Computed values

Calculations on CaInGeH (space group P3m1) with SevenNet-0 (machine-learned potential) yield a lowest zone-center optical phonon frequency (negative if imaginary) of 107.3 cm-1.

With MACE-MPA-0 (machine-learned potential), we obtain for zinc metasilicate ilmenite (ε_[1-100] = -1.5%, uniaxial) (remark: without LO-TO splitting) a highest-frequency Γ mode without LO–TO splitting of 760 cm-1.

With r2SCAN+rVV10, we obtain for rhombohedral ordered CdSe0.4Te0.6 (space group R3m) a theoretical electronic band gap of 0.60 eV. In the lab, CdSe0.4Te0.6 (alloy) shows a band gap of 1.32 eV (minimum of gap versus composition).

With OFR2, we obtain for trigonal Cd2ZnSe3 (space group P3m1) a mean atomic volume of 26.2 Å3/atom.

Calculations on cubic YCo4Ga (space group F-43m) with AM05 yield an average DOS within approximately ±0.2 eV of the Fermi level of 1.475 states/eV per atom, a degree of spin polarisation around EF of -62.37 % and a maximum local spin moment of 1.227 μ_B. Measurements on YCo4Ga (alloy, P6/mmm) find an ordered moment of 1.6 μB (for Co, 2 K, powder neutron diffraction).

With HISS, we obtain for hexagonal Ti2Se (space group P6_3/mmc) an average DOS within approximately ±0.2 eV of the Fermi level of 0.411 states/eV per atom.

With PBEsol, we obtain for Rb2PtH4 (space group I4/mmm) a ΔEf of -0.42 eV atom⁻¹.

With LDA, we obtain for tetragonal GaPSe4 (space group P-42c) (remark: doubtful: it relaxed to a cell whose proportions differ from the given one's by over 8%) a theoretical smallest direct gap of 1.308 eV.

With PBEsol, we obtain for tetragonal CaZrIr2Al (space group I-4m2) a ΔEf of -0.68 eV atom⁻¹.

Calculations on CuNbO3 (space group C2/m) (+1.6% biaxial strain in the (001) plane) with r²SCAN yield a lowest zone-center optical phonon frequency (negative if imaginary) of 35.48 cm-1.

With r2SCAN+rVV10, we obtain for orthorhombic Mg4Sc4ZnCu (space group Cmmm) (remark: doubtful: it includes the strain energy of another functional's geometry) a ΔH_mix relative to Mg2Sc2Cu (I4/mmm) and Mg2Sc2Zn (I4/mmm) of 7.048 meV atom⁻¹.

Calculations on BaRh2Sn (space group R-3m) (-0.75% uniaxial strain along [0001]) with HSE12s yield a theoretical electronic band gap of 0.00 eV.

With PBEsol, we obtain for tetragonal ordered Mg0.5Cd0.25Hg0.25Se (space group I-42m) a stiffness matrix element C33 of 57.45 GPa, a stiffness matrix element C44 of 21.25 GPa, a ν (Hill average) of 0.364, a polycrystalline longitudinal elastic wave velocity vl of 3.650 km/s, a shear sound speed (polycrystalline) of 1.686 km/s and a Debye temperature (elastic) of 187.9 K.

Calculations on hexagonal TiPdAl (space group P6_3/mmc) (+2% (0001) biaxial strain) with PBEsol yield an average DOS within approximately ±0.2 eV of the Fermi level of 0.656 states/eV per atom, an E(ε) − E(0) of 10.68 meV atom⁻¹ and a mean in-plane stress σ∥ (positive = tensile) of 5.671 GPa.

With PBEsol, we obtain for tetragonal PdRh2Pt (space group I-4m2) a resistivity ρ at 300 K of 9.1 μΩ·cm.

With PET-OMAD-S (machine-learned potential), we obtain for orthorhombic TiB (titanium monoboride) (space group Cmcm) (remark: without LO-TO splitting) a highest-frequency Γ mode without LO–TO splitting of 740 cm-1.

Calculations on rhombohedral Mn5Al2 (space group R-3m) with PBEsol+DMFT yield a maximum dynamically screened moment of a d shell in the paramagnetic state of 2.009 μ_B and a largest instantaneous d-shell magnetic moment of 2.646 μ_B.

Calculations on W2MoRu (space group Fm-3m) with HSE06 yield a stiffness matrix element C44 of 134.8 GPa, a ν (Hill average) of 0.335, a polycrystalline longitudinal elastic wave velocity vl of 5.559 km/s, a shear sound speed (polycrystalline) of 2.768 km/s and a Debye temperature (elastic) of 373.9 K.

With PBEsol, we obtain for rhombohedral KTlI2 (space group R3m) (ε_[11-20] = +3%, uniaxial) (remark: without LO-TO splitting) a highest-frequency Γ mode without LO–TO splitting of 107 cm-1.

With r²SCAN, we obtain for tetragonal NbMoCu (space group P4/nmm) a crystallographic density Dx of 9.195 g/cc, a mean distance to the closest neighbouring atom of 2.665 Å, a unit-cell edge length a of 3.208 Å, a unit-cell edge length c of 8.856 Å and a mean distance d_avg of the 9 nearest atoms from the Nb site of 2.728 Å.

Calculations on InAl5As6 (space group C222) with HSE06 (remark: without LO-TO splitting) yield a highest-frequency Γ mode without LO–TO splitting of 387 cm-1.

Calculations on monoclinic Au2Te2Se (space group C2/m) with PBEsol yield a B0 of 90 GPa.

Calculations on Zn4CdS3Se2 (space group I4mm) with r²SCAN (remark: without LO-TO splitting) yield a highest-frequency Γ mode without LO–TO splitting of 325 cm-1.

With HISS, we obtain for Nb3As (space group Pm-3n) a mean atomic volume of 16.5 Å3/atom. As measured, Nb3As (P42/n) has a volume of 17.22 Å³/atom (diffraction).